When Hf2GeC MAX phase is calculated with DFT-r2SCAN, the V/N is 15.8 Å3/atom.

Experimentally, CsF (Fm-3m) has a volume of 27.11 Å³/atom (diffraction). We ran DFT-r2SCAN on hexagonal cesium fluoride (CsF) (P6_3/mmc, #194) and found that its V/N is 26.9 Å3/atom.

When monoclinic Ag3BiRu2S6O24 (C2, #5) is calculated with r2SCAN+U, the V/N is 13.4 Å3/atom.

When K4Na4Mg7CdH24 (C2/m) is calculated with DFT-r2SCAN, the V/N is 12.1 Å3/atom.

We ran r2SCAN+U on Gd16Ti15O45(BO3) (P1) and found that its V/N is 11.9 Å3/atom.

We ran r2SCAN+rVV10 on trigonal SnSe2O8 (P-3, #147) and found that its V/N is 13.8 Å3/atom.

We ran r2SCAN+rVV10 on orthorhombic Ca8O9 (Immm, #71) and found that its V/N is 13.6 Å3/atom.

When Sr2CoSb2 (I-42d) is calculated with r2SCAN+rVV10, the V/N is 30.3 Å3/atom.

We ran DFT-r2SCAN on CoBe4Al (F-43m) and found that its V/N is 8.7 Å3/atom.

We ran DFT-r2SCAN on trigonal lutetium hafnium nitride (Lu2HfN3) (P-3m1, #164) and found that its V/N is 12.6 Å3/atom.

When cubic Ge15Si2 (F-43m, #216) is calculated with DFT-HSE06, the V/N is 25.8 Å3/atom.

We ran DFT-r2SCAN on AcPaC2 (R-3m) and found that its V/N is 19.3 Å3/atom.